Calculated properties

Formula  Space group  Case  Theory  Remark  Result  experiment
Zr2HfSiO8  C222, #21  -  SevenNet-0 (machine-learned potential)  -  mean atomic volume 13 Å^3/atom  -
SnPb4S2Te3  C2/m, #12  (001) biaxial strain, ε = +0.5%  LDA  -  energy relative to the unstrained structure 0.536 meV per atom; average of the two in-plane principal stresses (tension taken as positive) 0.557 GPa  -
paraelectric SbSI  Pnma  -1.2% uniaxial strain along [010]  r2SCAN+D3(BJ)  -  energy relative to the unstrained structure 0.769 meV per atom; uniaxial stress σ (positive in tension) -0.672 GPa  -
zinc-blende cadmium(II) selenide  -  at p = 4 GPa  GW (G0W0@PBE)  -  calculated lowest direct band-gap energy E_dir 1.442 eV  CdSe (sphalerite, F-43m) at ambient pressure: band gap = 1.7 eV (300 K, direct)
Nb2TiHfN4  P2/m, #10  (001) biaxial strain, ε = +0.75%  r2SCAN  -  D(E) averaged from about 0.2 eV below to about 0.2 eV above E_F 0.397 states/eV per atom; energy relative to the unstrained structure 1.701 meV per atom; average of the two in-plane principal stresses (tension taken as positive) 3.508 GPa  -
carborundum  P3m1, #156  -  PBEsol  -  mean atomic volume 10 Å^3/atom  SiC (R3m): volume = 10.35 Å³/atom (diffraction)
Ni6Fe5Mn  P4/mmm, #123  (001) biaxial strain, ε = -2%  PBEsol  -  lattice parameter along the a axis 2.410 Å; lattice parameter c 21.65 Å; density ρ 9.062 g/cm^3; nearest-neighbor distance averaged over all atoms 2.410 Å; shortest Mn nearest-neighbour distance 2.410 Å; largest Mn–ligand distance in the first coordination shell 2.462 Å  -
Ti3HfO8  P2/m, #10  (001) biaxial strain, ε = -1%  GFN1-xTB (tight binding)  -  hole conductivity effective mass (directional harmonic mean) 0.817 mₑ; energy relative to the unstrained structure 1.432 meV per atom; average of the two in-plane principal stresses (tension taken as positive) -2.316 GPa  -
Sn2Cu3Ag3  Amm2, #38  -  PBE  -  largest Cu–ligand distance in the first coordination shell 3.252 Å  -
cubic perovskite rubidium trifluorozincate  -  -  PET-MAD-S 1.6 (machine-learned potential)  -  mean atomic volume 14 Å^3/atom  RbZnF3 (P63/mmc): volume = 14.50 Å³/atom (diffraction)
AlCuAg  P3m1, #156  -  PBEsol  -  mean atomic volume 15 Å^3/atom  -
ReW  Cmmm, #65  +2% (100) biaxial strain, out-of-plane dimension fixed  PBE  doubtful: differences from other cells or methods may come from unequal k-meshes, smearings or other settings  min. optical phonon freq. at Γ (imag. as negative) 84.24 1/cm  -
delta-titanium(III) nitride  -  uniaxial strain ∥ [110]: -1%  PBEsol  -  min. optical phonon freq. at Γ (imag. as negative) 531.6 1/cm  -
fcc wolfram  -  -  GFN1-xTB (tight binding)  doubtful: the cell is unstable against strain in DFT  bulk modulus B_0 287 GPa  W (Im-3m): bulk modulus = 324 GPa
potassium indium pyrophosphate  C2, #5  -  MACE-MPA-0 (machine-learned potential)  -  mean atomic volume 17 Å^3/atom  KInP2O7 (P21/c): volume = 14.16 Å³/atom (293 K, diffraction)
Ge5SSe4  Immm, #71  -  r2SCAN  -  ΔE_f -0.1 eV/atom  -